Calculated properties

According to DD-r2SCANH, CdO4Sc2 (P-42m) has a theoretical smallest direct gap of 5.526 eV.
At the HSE06 level, ordered Rb0.5K0.5HI2 (I422) (under uniaxial strain of -1.5% in the [100] direction) shows a theoretical smallest direct gap of 4.679 eV, an energy relative to the unstrained cell of 0.324 meV/atom and a uniaxial stress, positive in tension of -0.175 GPa.
At the HSE06+D3(BJ) level, C3O2 (Cmce) shows a theoretical smallest direct gap of 4.835 eV.
At the PBEsol level, NbS3-I shows a theoretical smallest direct gap of 0.632 eV. As measured, NbS3 (type II, P21/m) has a band gap of 0.38 eV (Peierls gap 2Δ of the charge-density-wave state).
At the HSE06 level, BeMgPb4S6 (Cm) shows a theoretical smallest direct gap of 2.695 eV and a hole mass (harmonic mean over directions) of 0.729 m_e.
At the r2SCAN level, BiHgNaSr (F-43m) ((001) in-plane biaxial strain of -4.5%) shows a theoretical smallest direct gap of 0.527 eV.
At the PBEsol level, chalcopyrite BeCN2 shows a theoretical smallest direct gap of 3.667 eV.
At the r2SCAN0 level, Ga2GeMgO6 (R3) (at the lattice parameters of MgGa2SnO6) shows a theoretical smallest direct gap of 5.431 eV and a median energy of the optical transitions of 12.57 eV.
At the HSE06 level, 21H-CSi shows a theoretical smallest direct gap of 3.705 eV. Experiment gives CSi (3C, F-43m) a smallest direct gap of 6.0 eV (298 K).
According to evGW0@PBEsol, BeCP2 (I-42d) has a theoretical smallest direct gap of 1.780 eV.
At the DD-r2SCANH level, cubic NaO3Ta (Pm-3m) shows a theoretical smallest direct gap of 5.068 eV. Experiment gives NaO3Ta (orthorhombic, Pnma) a band gap of 4.1 eV (direct).
At the r2SCAN level, ordered PbSn0.5Si0.5P2 (I-4) shows a theoretical smallest direct gap of 0.583 eV.
According to DD-RSH-CAM, Cl2O2Pb2Zn (C2/m) has a theoretical smallest direct gap of 4.292 eV.
According to optB88-vdW, Na2CdZnF6 (Fm-3m) has a theoretical smallest direct gap of 3.029 eV.
At the HSE06 level, AgAsCdS4 (I-4) shows a theoretical smallest direct gap of 2.908 eV and a hole mass (harmonic mean over directions) of 0.847 m_e.
According to MVS, Ag2HgSSiTe3 (Cm) has a theoretical smallest direct gap of 1.355 eV.
According to SCC-DFTB+LJ (tight binding), C26H16S2 (P2/c) has a theoretical smallest direct gap of 2.602 eV.
According to MS-PBEl, C4H4Br2HgN2 (C2/c) has a theoretical smallest direct gap of 2.311 eV.
At the DSH level, C8H26Al2N4 (P-1) (at 6 GPa) shows a theoretical smallest direct gap of 7.044 eV.
At the HSE06 level, ClIPb (C2/m) shows a theoretical smallest direct gap of 3.325 eV.
At the QSGW level, BiCd2O6Sc (R3) shows a theoretical smallest direct gap of 3.543 eV.
According to GLLB-SC, CFKO3Sr (P-6m2) (-3% (0001) biaxial strain, out-of-plane dimension fixed) has a theoretical smallest direct gap of 8.788 eV. Measurements on unstrained CFKO3Sr (P-6m2) find an optical gap of 6.36 eV (single crystal, UV transmission cut-off wavelength).
At the LAK level, ordered Mg0.6Hg0.4Se (I-4m2) ((001) in-plane biaxial strain of -0.75%) shows a theoretical smallest direct gap of 1.174 eV.
At the r2SCAN+D4 level, ordered Ga0.2Al0.8As0.4Sb0.6 (I-4m2) ((001) in-plane biaxial strain of -1%) shows a theoretical smallest direct gap of 1.258 eV.